First-principles data

GGA-PBE run on orthorhombic Mo1 N2 W1 [Pmm2, orthorhombic], +4.5% (010) biaxial strain finished: density of states at the Fermi energy = 0.572 states/eV per atom, ⟨vF⟩ = 4.828 10⁵ m/s, strain energy Es = 74.31 meV/atom, average in-plane stress (tensile positive) = 24.15 GPa
GGA-PBEsol run on orthorhombic Ge2 Si3 Sn1 [Imm2, orthorhombic], ε_[100] = -1.6%, uniaxial finished: unit cell dimension a = 4.033 Å, b-axis lattice constant = 3.965 Å, c-axis lattice parameter = 17.22 Å, density = 4.201 g/cm3, avg. NN distance rNN = 2.426 Å, minimum distance from Si to its nearest neighbors = 2.388 Å
GGA-PBEsol run on orthorhombic Ag5 Eu1 K1 Pd5 [Cmm2, orthorhombic] finished: cell volume per atom = 19.2 A^3/atom
EAM (force field) run on hexagonal Ag1 Co6 Ni1 [P-6m2, hexagonal] finished: C44 = 54.46 GPa, Poisson's ratio (Voigt–Reuss–Hill average) = 0.350, polycrystalline longitudinal sound velocity = 5.130 km s⁻¹, isotropic aggregate VS = 2.462 km s⁻¹, Debye temperature from elastic constants = 360.2 K
HSE run on trigonal Be3 Cd3 S1 Se5 [P3m1, trigonal] finished: calculated minimum vertical band gap = 2.107 eV
GFN1-xTB (tight binding) run on monoclinic Ge1 Si7 [Pm, monoclinic], ε_[001] = +2.4%, uniaxial finished: cell volume per atom = 22.6 A^3/atom
rigid-ion Morse (force field) run on cubic barium titanium oxide, uniaxial strain ∥ [110]: -2.4%, transverse dimensions constant (remark: without LO-TO splitting) finished: top zone-centre optical mode = 681 cm⁻¹; vs expt.: unstrained BaTiO3 (P4mm): highest zone-centre phonon 519 cm⁻¹ (polycrystal, Raman)
PBE0@PBE run on rhombohedral Mg6 O12 Te1 W1 [R-3, rhombohedral], fixed Mg6TeSeO12 cell finished: calculated minimum vertical band gap = 6.172 eV
GFN1-xTB (tight binding) run on SiGe [Cm], -1.5% uniaxial strain along [100] finished: strain energy Es = 1.598 meV/atom, uniaxial normal stress (compression negative) = -1.469 GPa
GGA-PBE run on tetragonal O6 Pb1 Sr1 Zr2 [P4/mmm, tetragonal], fixed PbSrTi2O6 cell (remark: doubtful) finished: harmonic mean of the directional hole effective masses = 1.674 m_e
GGA-PBEsol run on HgCr2S4 [Fd-3m], +0.5% uniaxial strain along [001] finished: cell volume per atom = 18.8 A^3/atom
PET-OMat-S (machine-learned potential) run on rhombohedral Cd2 Ge1 O6 Si1 [R-3, rhombohedral] (remark: without LO-TO splitting) finished: top zone-centre optical mode = 737 cm⁻¹
SCAN run on Br1 Ge2 P1, 2D sheet, uniaxially strained by -2.4% along a shortest lattice vector finished: calculated minimum vertical band gap = 1.651 eV
GGA-PBE run on 4H-silicon carbide, +0.75% (0001) biaxial strain finished: unit cell dimension a = 3.117 Å, c-axis lattice parameter = 10.11 Å, density = 3.129 g/cm3, avg. NN distance rNN = 1.903 Å, minimum distance from Si to its nearest neighbors = 1.900 Å, d_max from Si to its first coordination shell = 1.906 Å; vs expt.: unstrained SiC (4-layer polytype, P63mc): density 3.21 g/cm³ (ceramic, sintered, mixed 4H/6H, powder with 0.6 wt% O); unstrained SiC (4H, P63mc): a = 3.08 Å (may contain about 1 at% Al, X-ray diffraction)
DFT-LDA run on hexagonal Ge1 Pb1 [P63/mmc, hexagonal], at a pressure of 4.5 GPa finished: density of states at the Fermi energy = 0.507 states/eV per atom
GGA-PBEsol run on sinoite (disilicon dinitride oxide), at a pressure of 5 GPa finished: cell volume per atom = 11.5 A^3/atom; vs expt.: Si2N2O (Cmc21) at ambient pressure: volume 11.82 Å³/atom (diffraction)
GGA-PBEsol run on RbNbCl6, sheet finished: valence band maximum below the vacuum level = 7.60 eV
GGA-PBE run on Sb2Te3, sheet, +0.5% biaxial strain in its plane finished: strain energy Es = 0.218 meV/atom, average in-plane stress σ2D (+ tensile, − compressive) = 0.364 N/m
MACE-MPA-0 (machine-learned potential) run on HfTiS4 [P-4m2] finished: cell volume per atom = 19.2 A^3/atom
SevenNet-l3i5 (machine-learned potential) run on Ba2AgSb [Fm-3m], +3% biaxial strain in the (001) plane finished: cell volume per atom = 38.7 A^3/atom
GGA-PBE run on orthorhombic Ag10 Ba3 Mn1 [Immm, orthorhombic] finished: formation enthalpy = -0.12 eV per atom
GGA-PBE run on TiVO4 [Cmmm] finished: cell volume per atom = 10.4 A^3/atom
GGA-PBE run on rhombohedral Ir1 Pt1 Si4 [R-3m, rhombohedral], at a pressure of 2 GPa finished: electronic DOS in a window of about ±0.2 eV centered on the Fermi energy = 0.201 states/eV per atom
PET-OMat-S (machine-learned potential) run on BaAg2Pb [R-3m], -1% uniaxial strain along [0001] finished: strain energy Es = 0.299 meV/atom, uniaxial normal stress (compression negative) = -0.176 GPa
r2SCAN+rVV10 run on trigonal C4 Ge2 Si3 Sn3 [P3m1, trigonal] (remark: doubtful: the average over energy may be far from the value at the Fermi level itself, and can even change the other way) finished: electronic DOS in a window of about ±0.4 eV centered on the Fermi energy = 0.133 states/eV per atom
HSE06@PBE run on Ge5Si3 [Pmm2], +1.5% uniaxial strain along [100] finished: calculated band gap = 0.89 eV
GGA-PBE run on vanadium disulfide, 2D sheet, uniaxially strained by +1.5% along a shortest lattice vector finished: largest atomic spin magnetic moment = 0.943 Bohr magnetons, strain energy Es = 1.797 meV/atom, uniaxial stress (tension positive) = 1.329 N/m
GGA-PBE run on cubic magnesium telluride [F-43m, cubic] finished: cell volume per atom = 34.4 A^3/atom; vs expt.: MgTe (P63mc): volume 32.42 Å³/atom (diffraction)
PET-MAD-S 1.6 (machine-learned potential) run on orthorhombic ruthenium diselenide [Pnnm, orthorhombic] finished: Voigt–Reuss–Hill shear modulus = 91.03 GPa, Young's modulus E in the Hill approximation = 223.2 GPa, Poisson's ratio (Voigt–Reuss–Hill average) = 0.226, polycrystalline longitudinal sound velocity = 5.745 km s⁻¹, isotropic aggregate VS = 3.419 km s⁻¹, Debye temperature from elastic constants = 426.8 K
PET-OMat-S (machine-learned potential) run on gamma-Zn3P2O8, +3% shear, axes [001] and [010] finished: strain energy Es = 1.077 meV/atom, shearing stress (τ) = 0.871 GPa
GGA-PBE run on cubic Ga4 P1 Sb3 [P-43m, cubic], fixed Ga4As3P cell finished: calculated minimum vertical band gap = 0.685 eV
GGA-PBEsol run on monoclinic bismuth disulfide [C2/m, monoclinic], ε_[100] = -0.8%, uniaxial finished: unit cell dimension a = 15.63 Å, b-axis lattice constant = 4.007 Å, c-axis lattice parameter = 11.19 Å, density = 6.540 g/cm3, avg. NN distance rNN = 2.453 Å, minimum distance from S to its nearest neighbors = 2.053 Å